First-principles data

When a two-dimensional crystal of indium monosulfide (under an in-plane biaxial strain of +3%) is calculated with PBEsol+D3, the computed E_gap is 1.5 eV. We ran CHGNet 0.3.0 (machine-learned potential) on fcc indium and found that its elastic constant C11 is 36.34 GPa, its elastic constant C12 is 34.00 GPa and its elastic constant C44 is -1.20 GPa. When FeSbS4 (Cm) (+4.5% shear strain between [010] and [001]) is calculated with DFT-LDA, the mean density of states in a window of roughly ±0.4 eV centred on EF is 0.779 states/eV per atom and the maximum local spin moment is 1.632 Bohr magnetons. We ran DFT (PBEsol) on Mg2ScTa (Pmm2) (+2.4% biaxial strain parallel to (001), zero out-of-plane strain) and found that its ⟨dNN⟩ is 2.953 Å, its d_min(Sc–first shell) is 2.971 Å and its maximum first-shell Sc–neighbour separation r_max is 3.231 Å. We ran GW (G₀W₀@PBEsol) on InGaAl2Se6 (R3) (-1% uniaxial deformation along [11-20]) (remark: doubtful: the step to a band edge, which was taken from another method's bands, may not hold here) and found that its computed E_gap is 0.9 eV. When rock-salt YN (Fm-3m) is calculated with r2SCAN meta-GGA, the cell length a is 4.896 Å, the theoretical density is 5.824 g/cm3, the ⟨dNN⟩ is 2.448 Å, the d_min(N–first shell) is 2.448 Å and the maximum first-shell N–neighbour separation r_max is 2.448 Å. Measurements on it find a = 4.894 Å (powder) and a density of 5.887 g/cm³ (X-ray). We ran PET-OMat-S (machine-learned potential) on Lu3NTe3 (P-62m) and found that its elastic constant C44 is 5.64 GPa. When NiMo2 (Fm-3m) is calculated with DFT (PBEsol), the V/N is 15 Å³/atom. When Ge3Si (Cm) ((001)-plane biaxial strain: -1.5%) is calculated with HSE06@PBE, the computed E_gap is 0.9 eV. We ran DFT (PBE) on stannite copper cadmium tin selenide (cell parameters taken from Cu2ZnSnSe4) and found that its ⟨dNN⟩ is 2.449 Å and its mean distance d_avg of the 4 nearest atoms from the Cd site is 2.632 Å. When Nb3InN4 (Pm-3m) is calculated with MACE-MPA-0 (machine-learned potential), the V/N is 12 Å³/atom. When TiNb5N6 (Cmmm) is calculated with PET-OMAD-S (machine-learned potential), the formation energy per atom is -1.3 eV per atom. When Eu2HgCd (Fm-3m) (cell parameters taken from Eu2HgIn) is calculated with DFT (PBE), the avg. Fermi velocity vF is 2.410 10⁵ m/s and the maximum local spin moment is 6.593 Bohr magnetons. When Ge2Si (C2/m) (at 2 GPa) is calculated with DFT-LDA (remark: without LO-TO splitting), the highest phonon wavenumber at q = 0 (without LO–TO splitting) is 485 cm^-1. When TiNbRu4Al2 (Pmm2) is calculated with r2SCAN+rVV10, the mean density of states in a window of roughly ±0.2 eV centred on EF is 0.676 states/eV per atom. We ran PBE+rVV10L on PbSi5N8 (F-43m) and found that its orientationally averaged effective hole mass (harmonic average) is 0.999 m_0. We ran LDA (VWN) on TaNb3P4 (Cmmm) and found that its mean density of states in a window of roughly ±0.2 eV centred on EF is 0.737 states/eV per atom. When TaNbP2 (P-6m2) (8 GPa) is calculated with r2SCAN+rVV10 (remark: without LO-TO splitting), the highest phonon wavenumber at q = 0 (without LO–TO splitting) is 425 cm^-1. When B2NP (R3m) ((0001)-plane biaxial strain: +3%) is calculated with HSE06@PBE, the computed E_gap is 1.6 eV. We ran rigid-ion Morse (force field) on SrSnO3 (P4/mbm) (+1.6% biaxial strain in the (001) plane, other dimensions held) and found that its strain energy Es is 6.844 meV/atom and its mean in-plane stress (negative in compression) is 4.906 GPa. We ran DFT (PBE) on rubidium hexafluoroarsenate (R-3) (remark: doubtful) and found that its orientationally averaged effective hole mass (harmonic average) is 7.274 m_0. When CdCoO2 (Pmmm) is calculated with DFT (PBEsol), the mean density of states in a window of roughly ±0.4 eV centred on EF is 0.903 states/eV per atom and the maximum local spin moment is 2.422 Bohr magnetons. We ran PET-MAD-S 1.6 (machine-learned potential) on Ba6ZrSnO2 (P4/mmm) (+1% uniaxial deformation along [001]) and found that its strain energy Es is 0.390 meV/atom and its uniaxial stress σ (positive in tension) is 0.378 GPa. When cadmium indium selenide (P-42m) (+1% biaxial strain parallel to (001), zero out-of-plane strain) is calculated with mBJ, the computed E_gap is 1.8 eV. When unstrained CdIn2Se4 (P-42m) is measured, the band gap is 1.55 eV (photocurrent spectral response in a photoelectrochemical cell). We ran r2SCAN meta-GGA on barium indium niobate (P4/mmm) (remark: doubtful) and found that its orientationally averaged effective hole mass (harmonic average) is 0.635 m_0. When AuCu9Ga2 (P3m1) ((0001)-plane biaxial strain: +1.6%) is calculated with PBE+D3(BJ) (remark: doubtful), the mean density of states in a window of roughly ±0.4 eV centred on EF is 0.323 states/eV per atom. When Ge11Sn (Cm) is calculated with RPBE (remark: doubtful), the mean density of states in a window of roughly ±0.4 eV centred on EF is 0.064 states/eV per atom. When InGaPAs (R3m) is calculated with DFT-LDA, the formation energy per atom is -0.3 eV per atom. We ran DFT (PBE) on Hf2S3Se (P3m1) ((0001)-plane biaxial strain: -1.5%) and found that its orientationally averaged effective hole mass (harmonic average) is 0.289 m_0. We ran SevenNet-l3i5 (machine-learned potential) on LaYAl2O6 (R32) and found that its formation energy per atom is -3.3 eV per atom. We ran MACE-MPA-0+D3(BJ) (machine-learned potential) on rhombohedral Bi2Se3 (R-3m) (at 1.5 GPa) and found that its lowest zone-center optical phonon frequency (negative if imaginary) is 46.80 cm^-1. When ZrTaSi2 (Pmm2) is calculated with revPBE (remark: doubtful: it includes the strain energy of another functional's geometry), the formation energy per atom is -0.4 eV per atom.